- scandium indium telluride (Sc₃In₂Te₆) [C2/m], (010)-oriented surface, 12.3 Å slab: r²SCAN density of states within about 0.2 eV of the Fermi level 0.403 states/eV per atom
- magnesium yttrium nitride (MgY₂N) [P6₃/mmc], Ni-on-Mg substitution, 1 out of 8: PBEsol+DMFT largest lasting moment of a d shell in the paramagnet 0.005 μB, largest instantaneous moment of a d shell 0.454 μB
- lithium barium niobium oxide (LiBa₅Nb₄O₁₅) [R3̄m], Sb-on-Nb substitution (3-fold site), 1 out of 4: r²SCAN density of states within about 0.4 eV of the Fermi level 0.156 states/eV per atom
- Ta₂PTe₇I₂ [P1], well-separated dopants: r2SCAN+D3(BJ) lattice constant a 9.156 Å, lattice constant b 9.138 Å, lattice constant c 9.656 Å, shortest distance between the two P atoms 3.985 Å
- B20 NiSi, Co-on-Ni substitution, 1 out of 16: DFT-LDA (remark: doubtful: it includes the strain energy of another functional's geometry) substitution energy -0.55 eV
- 1T-PtSe2 [P-3m1], Ru substituting for Pt, 1 in 9: optPBE-vdW density of states within about 0.4 eV of the Fermi level 0.345 states/eV per atom
- SrPtAl3 [Fmm2]: HSE density of states within about 0.4 eV of the Fermi level 0.387 states/eV per atom, shear modulus (Hill average) 39.30 GPa, Young's modulus (Hill average) 101.2 GPa, Poisson's ratio (Hill average) 0.287, longitudinal speed of sound in a polycrystal 4.764 km/s, transverse speed of sound in a polycrystal 2.602 km/s
- Sc4NS [C2/m]: r²SCAN lattice constant a 10.97 Å, lattice constant b 3.381 Å, lattice constant c 6.047 Å
- monoclinic Ba₂BiTaO₆, Pd-on-Bi substitution, 1 out of 4: r2SCAN+D3(BJ)-ATM theoretical widest gap near the Fermi level 1.816 eV, theoretical gap between filled and empty levels 0.000 eV; vs observed: Ba2BiTaO6 (R-3): band gap = 3.2 eV (film, 40 nm, optical absorption)
- InGa5As3Sb3 [Pm], neutral In-on-As antisite (site 3 of 3), 24-atom cell, from the pure elements: r2SCAN+SOC (remark: doubtful: it includes the strain energy of another functional's geometry) formation energy 1.70 eV
- YZrN2 [R-3m], (11-20) surface, 13.2 Å film: r2SCAN+SOC (remark: doubtful: it includes the strain energy of another functional's geometry) surface energy 2.59 J/m²
- hafnium nitride (Hf₆N₅) [C2/m]: GGA-PBEsol volume 12.4 Å³ per atom